Computed values

With HSE, we obtain for AlIn$_{3}$N$_{2}$PAs (P1) (-3% uniaxial strain parallel to [001]) a longest In–X distance (X = first-shell neighbor) of 2.212 angstrom and an average lateral strain of 0.874 %.

Calculations on InSbTe$_{4}$ (C2/m) with r²SCAN (remark: doubtful: it includes the strain energy of another functional's geometry) yield a formation energy of -0.1 eV per atom.

With r²SCAN, we obtain for Ca$_{2}$PtAu (Amm2) a formation energy of -0.9 eV per atom.

Calculations on Ba6SrCa2Zn3 (Cmm2) (-1.5% biaxial strain in the (001) plane) with r2SCAN+rVV10 yield an atomic volume of 42 A^3/atom.

With SG4, we obtain for rhombohedral BeHgZn₃S₅ (R3m, rhombohedral) a computed E$_{gap}$ of 1.0 eV.

Calculations on Ta$_{2}$Li (P2$_{1}$/m) (at a pressure of 5 GPa) with LDA yield an atomic volume of 16 A^3/atom.

Calculations on Ca$_{3}$AsBrCl$_{2}$ (P4/mmm) with HSE yield a lowest optical phonon frequency at Γ (imaginary shown as negative) of 38.62 1/cm.

With PET-OMAD-S (machine-learned potential), we obtain for ZrTi$_{2}$NbN$_{4}$ (R3m) (remark: without LO-TO splitting) a highest phonon wavenumber at q = 0 (without LO–TO splitting) of 593 1/cm.

With AM05+SOC, we obtain for LiSrIrH$_{6}$ (F$\bar{4}$3m) an atomic volume of 11 A^3/atom.

With revPBE0, we obtain for ordered PbS$_{0.8}$Se$_{0.2}$ (R3m) a computed lowest direct band-gap energy E$_{dir}$ of 3.301 eV.

With GFN1-xTB (tight binding), we obtain for 2H-SiC (P6$_{3}$mc) (+2.4% uniaxial strain parallel to [1$\bar{1}$00]) an atomic volume of 11 A^3/atom. In the lab, unstrained SiC (P63mc) shows a volume of 10.34 Å³/atom (diffraction).

Calculations on Ca$_{2}$Ag$_{3}$AuIn$_{2}$ (P$\bar{4}$m2) with HSE yield a computed E$_{gap}$ of 0.0 eV.

With r²SCAN, we obtain for BaZnGa (P6$_{3}$/mmc) (lattice parameters set to SrZnGa values) (remark: without LO-TO splitting) a highest phonon wavenumber at q = 0 (without LO–TO splitting) of 182 1/cm.

With r²SCAN, we obtain for Zn$_{3}$SSe$_{2}$ (I$\bar{4}$m2) a mass per unit volume of 4.939 g/cc, an average nearest-neighbor distance ⟨d$_{NN}$⟩ of 2.400 angstrom, a length of lattice vector a of 3.943 angstrom, a lattice constant c of 16.70 angstrom and an average Zn-site bond length (4 nearest neighbors) of 2.414 angstrom.

With r²SCAN, we obtain for ZrCuPdAl (F$\bar{4}$3m) (lattice parameters set to ZrIrPdAl values) an electronic DOS in a window of about ±0.2 eV centered on the Fermi energy of 0.388 states/eV per atom, a mean magnitude of the group velocity on the Fermi surface of 4.699 10⁵ m/s, a Drude plasma energy ħω_p averaged over directions of 3.841 eV and a mean ρ$_{0}$ × λ over crystal directions of 17.14 10⁻¹⁶ Ω m².

With PBEsol+SOC, we obtain for WRu3Co2 (P-6m2) a net magnetization of 0.4 Bohr magnetons per atom.

Calculations on WNbSi$_{2}$ (P4mm) with r²SCAN yield a phonon-limited in-plane resistivity ρ$_{ab}$ at 300 K of 18.64 uOhm cm, a phonon resistivity ρ$_{ph}$ parallel to c at T = 300 K of 85.49 uOhm cm, an electron-phonon coupling parameter of 0.374 and an electronic MFP λ$_{e}$ (T = 300 K) of 7.019 nm.

With HSE, we obtain for PdIn4Sb (C2/m) a computed E$_{gap}$ of 0.0 eV.

With PET-OMAD-S+D3(BJ) (machine-learned potential), we obtain for epsilon-InSe a mean κ$_{lat}$ (T = 300 K) of 5.662 W/m-K, a lattice thermal conductivity perpendicular to the c axis at 300 K of 7.695 W/m-K, a lattice thermal conductivity in the c direction at 300 K of 1.597 W/m-K and an orientation-averaged phonon thermal conductivity at 300 K for isotopically pure material of 5.761 W/m-K. When InSe (R3m) is measured, the thermal conductivity is 8.5 W/(m K) (in the basal plane, 295 K, beam-offset time-domain thermoreflectance). When InSe (γ, R3m) is measured, the thermal conductivity is 8.5 W/(m K) (in the basal plane) and the thermal conductivity is 1.74 W/(m K) (along c).

Calculations on Fe$_{2}$CuPt (P4/mmm) with r2SCAN+rVV10 (remark: doubtful: it includes the strain energy of another functional's geometry) yield a mixing enthalpy with respect to Pm$\bar{3}$m Fe$_{3}$Pt and Pm$\bar{3}$m Cu$_{3}$Pt of -12.78 meV/atom.

Calculations on PtTe (P6$_{3}$/mmc) with r²SCAN yield an atomic volume of 22 A^3/atom. In experiments on it, the volume is 19.93 Å³/atom (diffraction).

With rev-vdW-DF2, we obtain for Ti$_{3}$Mo$_{3}$IrAl (R3) a computed E$_{gap}$ of 0.0 eV.

With HSE, we obtain for AgP$_{2}$ (P2$_{1}$/c) (+2% biaxial strain parallel to (100)) a computed lowest direct band-gap energy E$_{dir}$ of 1.444 eV.

With GGA-PBEsol, we obtain for LaAu$_{2}$AgGa$_{2}$ (P$\bar{3}$m1) a bulk modulus B$_{0}$ of 100 GPa.